* Y₄Nb₃O₁₆As (P2, #3): r2SCAN+rVV10 orientation-averaged dn/dp 3.07 10⁻³ per GPa, max. stress optical coefficient (SOC) 33.9 per TPa, highest AO figure of merit for longitudinal acoustic waves 2.09 10⁻¹⁵ s³/kg, max. Brillouin FOM (n⁷p²/ρv) 100.7 10⁻⁹ m² s/kg
* LuSbO₃ (P4/nmm, #129): r2SCAN+rVV10 average volume per atom 14.1 Å³ per atom
* Hf2TcCuSb2 (P-4m2): PBE total magnetic moment per atom 0.00 Bohr magnetons per atom
* In₂NO₂Cl₅ (Amm2, #38): rev-vdW-DF2 average volume per atom 23.4 Å³ per atom
* BeNaSb (P6₃/mmc, #194): r2SCAN+rVV10 lowest Γ-point optical vibrational wavenumber 51 cm⁻¹, highest Γ-point phonon frequency including LO–TO splitting 557 cm⁻¹, mean polar phonon frequency 142 cm⁻¹
* Sr2Nb2O5 (P4/mmm): r2SCAN total magnetic moment per atom 0.00 Bohr magnetons per atom
* double perovskite WCaBa₂O₆ (Fm-3m, #225): HSE06 total magnetic moment per atom 0.00 Bohr magnetons per atom
* ordered W₀.₅Mo₀.₅S₂ (P-6m2, #187): r2SCAN+D4 calculated E_gap 0.99 eV [measured: W0.5Mo0.5S2 (alloy, P63/mmc): band gap = 1.4 eV (photoluminescence at ambient conditions)]
* GaGeTe (P-3m1, #164): r2SCAN+rVV10 CBM effective mass 0.10 mₑ
* Li2GeN2 (I-42d): r2SCAN average volume per atom 10.2 Å³ per atom
* Lu3Pd2CuAl3 (P-62m): r2SCAN D_calc 8.80 g cm⁻³, formation energy with respect to competing phases -1 meV/atom, crystal binding energy relative to isolated atoms 4.76 eV/atom, density of states at the Fermi energy 0.44 per eV per atom
* Sc₂B₃H (R-3m, #166): phonons alone in PBEsol, at 300 K electronic mean free path ℓ at room temperature 10.9 nm
* YBiCu2S4 (P2/m): HSE06 calculated lowest direct bandgap 1.47 eV
* SrKP (P-62m, #189): r2SCAN+rVV10 formation energy per atom -0.83 eV/atom
* Na2SiO3 (Cmc21): HSE06 calculated lowest direct bandgap 6.06 eV
* Hf4ZrH5 (P42/m), element: H: a learned potential, harmonic, on a structure that the potential relaxed and DFT didn't MLIP-predicted lowest ω_opt(Γ) (< 0 if imaginary) 88 cm⁻¹, highest Γ-point phonon frequency without LO-TO splitting (machine-learning potential) 1384 cm⁻¹, MLIP-predicted frequency of the softest cell-doubling mode (negative for an unstable mode) 50 cm⁻¹, frequency of the most unstable phonon mode with a machine-learned interatomic potential (negative, or 0 if all modes are stable) 0 cm⁻¹, maximum phonon frequency (machine-learning potential) 1394 cm⁻¹, mean phonon frequency ⟨ω⟩ (MLIP) 712 cm⁻¹
* ordered Hf₀.₅Zr₀.₅S (P-6m2, #187): r2SCAN average volume per atom 17.5 Å³ per atom
* Zn₃Pt₂Lu (P6/mmm, #191): r2SCAN minimum optical vibrational frequency 63 cm⁻¹, highest zone-centre vibrational wavenumber excluding the longitudinal-optical (LO) shift 269 cm⁻¹, local-mode frequency of lutetium with the rest of the lattice clamped 88 cm⁻¹
* ZnSrSi (P6₃/mmc, #194): r2SCAN+rVV10 formation energy per atom -0.52 eV/atom
* TaOBr₂ (Pmmn, #59): HSE06 calculated lowest direct bandgap 1.96 eV
* NaK₂SbSe₄ (I-42m, #121): at 0 K, r2SCAN+rVV10 maximum clamped Pockels coefficient r^S 7.42 pm/V, max. n³r^S 77.1 pm/V, n³r^S/ε in the optimum orientation (ε ∥ applied field) 9.66 pm/V
* Al₂CuY (Cmcm, #63): r2SCAN calculated E_gap 0.00 eV
* ThGeO₄ (I4₁/a, #88): r2SCAN D_calc 7.99 g cm⁻³, formation energy with respect to competing phases -8 meV/atom, crystal binding energy relative to isolated atoms 6.55 eV/atom [measured: density = 7.98 g/cm³ (scheelite (α), directly measured density)]
* ZrTiTe4 (P-3m1): r2SCAN+rVV10 total magnetic moment per atom 0.00 Bohr magnetons per atom